Calculated properties

[r²SCAN+D4] tellurium dioxide (#19): calculated bandgap energy = 3.5 eV [measured: TeO2 (amorphous): optical gap 3.44 eV]
[DFT-HSE06] MgTe4Zn3 (#115): calculated bandgap energy = 2.4 eV [measured: MgTe4Zn3 (alloy, F-43m): band gap 2.4 eV (UV-vis-NIR transmittance)]
[DFT-HSE06] Ba2BiIO3 (#148): calculated bandgap energy = 4.6 eV
[DFT-HSE06] AlBiCl6 (#4): calculated bandgap energy = 4.7 eV
[an optimally tuned hybrid with spin-orbit coupling] zavaritskite (BiOF) (P4/nmm): calculated bandgap energy = 4.4 eV [measured: band gap 3.6 eV (direct)]
[DFT-HSE06] NaO2Sc (#141): calculated bandgap energy = 5.4 eV
[DFT-HSE06] K3Li5In4 (I222): calculated bandgap energy = 0.0 eV
[DFT-HSE06] InRbSn2 (#19): calculated bandgap energy = 0.6 eV
[DFT-HSE06] NaAgO2 (P21/c): calculated bandgap energy = 2.0 eV
[DFT-r2SCAN] calcium carbonate (#62): calculated bandgap energy = 5.5 eV
[DD-r²SCANH with spin-orbit coupling] CaCl4Ge2 (#164): calculated bandgap energy = 1.5 eV
[DFT-r2SCAN] Cu4GaZr2 (#166): calculated bandgap energy = 0.0 eV
[DFT-PBE] IrMn2Rh2 (#139): calculated bandgap energy = 0.0 eV
[DFT-HSE06] BaH3Sn (#12): calculated bandgap energy = 1.0 eV
[DFT-HSE06] BaK2O2 (#15): calculated bandgap energy = 2.5 eV
[r²SCAN0] potassium calcium fluoride (#167): calculated bandgap energy = 10.1 eV [measured: KCaF3 (Pnma): band gap 10.86 eV]